{"formula": "LiSmMnO4", "sg": "I4mm", "xc": "r²SCAN", "atomic volume [Å3/atom]": 11.2}
{"formula": "Th4PdZn", "sg": "I422", "xc": "GGA-PBEsol", "resistivity ρ at 300 K [uOhm cm]": 69.8}
{"formula": "Hg2(OH)F3·H2O", "sg": "Pm", "xc": "the Bethe-Salpeter equation (on r2SCAN's bands)", "lowest singlet exciton binding energy from the Bethe–Salpeter equation [eV]": 0.705, "energy of the first bright exciton relative to the lowest singlet exciton [meV]": 474, "total oscillator strength per unit volume of the lowest-energy bright exciton [per nm³]": 0.10, "f_osc (first bright exciton, optimal polarization) [per nm³]": 0.3, "ΔEST [meV]": 220.0}
{"formula": "LiCo2AlO4", "sg": "Cmmm", "xc": "r2SCAN+U", "K0 [GPa]": 177, "modulus of rigidity (G) [GPa]": 88, "Young modulus [GPa]": 226}
{"formula": "cubic Laves phase YRh2", "xc": "GGA-PBEsol", "calculated density [g/cm3]": 9.49, "N(EF) [per eV per atom]": 0.49}
{"formula": "NaOH (caustic soda)", "sg": "R3m", "xc": "r²SCAN", "magnetization M [μ_B/atom]": 0.00}
{"formula": "CaZr(BO3)2 (calcium zirconium borate)", "sg": "R-3", "xc": "r²SCAN", "electron DOS mass [m₀]": 4.41, "m*e along the lightest axis [m₀]": 1.86, "effective electron mass mn* in the direction of largest mass [m₀]": 3.41, "energy separation to the next conduction band at the CBM [eV]": 0.49, "hole density-of-states effective mass [m₀]": 5.09, "smallest principal effective mass of holes [m₀]": 1.84}
{"formula": "Na2InGaTe4", "sg": "I-4", "xc": "r2SCAN+rVV10", "pressure coefficient of the mean refractive index [10⁻³ per GPa]": 38.74, "maximum acousto-optical figure of merit n⁶p²/(ρv³) for longitudinal sound waves [10⁻¹⁵ s³/kg]": 73.34, "Brillouin figure (n⁷p²/ρv)_max [10⁻⁹ m² s/kg]": 755}
{"formula": "YMg2", "sg": "I4/mmm", "observed": "YMg2 (P63/mmc): formation enthalpy = -42.61 kJ/mol (calorimetry)", "xc": "GGA-PBEsol", "E_form [eV atom⁻¹]": -0.06}
{"formula": "Ti2V2AlC2N", "sg": "P6_3/mmc", "xc": "r²SCAN", "transport spin polarisation Pt (negative for minority spin) [%]": 0.0, "ωp,min over all directions [eV]": 1.10, "ħω_p (largest principal component) [eV]": 1.31, "ρλ [10⁻¹⁶ Ω m²]": 62.6, "resistivity–mean free path product along the most favorable axis [10⁻¹⁶ Ω m²]": 54.5, "ρλ along the worst axis [10⁻¹⁶ Ω m²]": 89.6}
{"formula": "Al3BS6", "sg": "Cm", "xc": "r²SCAN", "E_form [eV atom⁻¹]": -0.94}
{"formula": "Li6In2AsP3", "sg": "C2", "case": "no spin", "xc": "r²SCAN", "atomic volume [Å3/atom]": 18.5}
{"formula": "Li3Ge", "sg": "R3m", "xc": "r2SCAN, from the optical spectrum", "plasma frequency of the Drude term [eV]": 3.65}
{"formula": "NbO2(ClO2)", "sg": "P1", "xc": "r2SCAN+rVV10", "atomic volume [Å3/atom]": 14.8}
{"formula": "Ag3HgAsO4", "sg": "P1", "xc": "HSE06", "computed minimum vertical gap between the valence and conduction bands [eV]": 2.39, "computed E_gap with SO coupling [eV]": 1.93}
{"formula": "Li2CuSi", "sg": "P6_3/mmc", "xc": "GGA-PBE", "E_form [eV atom⁻¹]": -0.23}